Calculated properties

Crystal & Space group & Method & Result & experimental value \\
\hline
Ga$_2$IBr & P$\bar{1}$ & r²SCAN+D4, averaged at 300 K & avg. m$_h$* 0.22 m_e & - \\
L12 TiIr$_3$ & - & DFT (PBEsol) & formation energy -0.73 eV atom⁻¹ & - \\
ScPtP & Pnma & r²SCAN+rVV10 & volume per atom 15.6 Å^3/atom & - \\
Ca$_2$CuPBr$_2$ & P6$_3$/mmc & r²SCAN+rVV10 & density 3.77 g/cm³; ΔE vs. competing phases 20 meV per atom; energy of cohesion 4.14 eV atom⁻¹ & - \\
TbPdP & P6$_3$/mmc & DFT (r2SCAN) & density 8.70 g/cm³; ΔE vs. competing phases 6 meV per atom; density of states at the Fermi level 0.30 per eV per atom & - \\
RbLuHgSe$_3$ & Cmcm & DFT (r2SCAN) & optical permittivity ε$_{opt}$ 5.72 & - \\
tetragonal PdBi$_2$ & - & DFT (r2SCAN) & current spin polarization P (majority minus minority) 0.0 %; smallest unscreened plasma frequency for any polarisation direction 5.49 eV; max. eigenvalue of the ω$_p$ tensor 6.63 eV; bulk resistivity times mean free path, ρ$_{0λ}$ 12.6 10⁻¹⁶ Ω m²; ρλ along the best axis 11.8 10⁻¹⁶ Ω m²; highest ρλ among the transport axes 14.7 10⁻¹⁶ Ω m² & - \\
zincblende MnSe & F$\bar{4}$3m & hybrid DFT (HSE06) & calculated smallest valence-to-conduction band separation at the same k-point 3.22 eV & MnSe (F-43m): band gap 3.4 eV (film) \\